{"compound": "AgZnBaGe2", "space_group": "I-4m2", "method": "r2SCAN+D3(BJ)", "heat of formation [eV per atom]": -0.41}
{"compound": "In3Ti4", "space_group": "P6/mmm", "method": "HSE03", "lowest ω_opt(Γ) (< 0 if imaginary) [cm⁻¹]": 58.27}
{"compound": "BaCuZn2Ga", "space_group": "Imm2", "method": "PBEsol", "polycrystalline longitudinal elastic wave velocity v_l [km s⁻¹]": 3.270, "transverse sound velocity v_t of the polycrystalline aggregate [km s⁻¹]": 1.292, "Θ_D (elastic) [K]": 159.6}
{"compound": "SiO2", "space_group": "C2", "experiment": "SiO2 (P42/mnm): optical gap = 8.75 eV (single crystal, 290 K, optical absorption threshold)", "method": "DD-r2SCANH", "remark": "doubtful: the differences between the cells may be largely numerical noise or rounding", "calculated direct gap E_g,dir [eV]": 11.07}
{"compound": "Ruddlesden-Popper Ba2ZrO4", "space_group": "I4/mmm", "system": "at 6 GPa", "experiment": "Ba2ZrO4 (I4/mmm) at ambient pressure: a = 4.205, c = 13.587 Å (diffraction)", "method": "r2SCAN", "a [Å]": 4.134, "c-axis length [Å]": 13.26, "ρ [g/cc]": 6.301, "mean nearest-neighbour distance [Å]": 2.219, "shortest Zr–neighbor distance in the first coordination shell [Å]": 2.067, "longest Zr bond length in the first coordination shell [Å]": 2.106}
{"compound": "NiIr3", "space_group": "P-6m2", "method": "HSE06", "calculated electronic band gap [eV]": 0.00}
{"compound": "In5Cl2Br3", "space_group": "C2/m", "method": "optB88-vdW", "remark": "doubtful", "electron effective mass [mₑ]": 0.29}
{"compound": "AuHg2AlS4", "space_group": "I-42m", "method": "PET-OMat-S+D3(BJ) (machine-learned potential)", "mean atomic volume [Å3/atom]": 23.1}